## spinel HgCr2S4, -2% uniaxial strain along [001]
GGA-PBEsol results
average volume per atom: 18.7 Å^3/atom

## cubic HfRh3 (Pm-3m, #221), at 4 GPa
SCAN results
average volume per atom: 14.4 Å^3/atom
experiment: HfRh3 (Pm-3m) at ambient pressure: volume = 14.96 Å³/atom (diffraction)

## tetragonal CsPbI3 (P4/mbm, #127), -2% biaxial strain in the (001) plane
GGA-PBE results
average volume per atom: 49.3 Å^3/atom
experiment: unstrained CsPbI3 (Pnma): volume = 44.39 Å³/atom (293 K, diffraction)

## orthorhombic FeCo2NiB2 (Fmm2, #42), -1% biaxial strain in the (100) plane
GGA-PBEsol results
average volume per atom: 8.4 Å^3/atom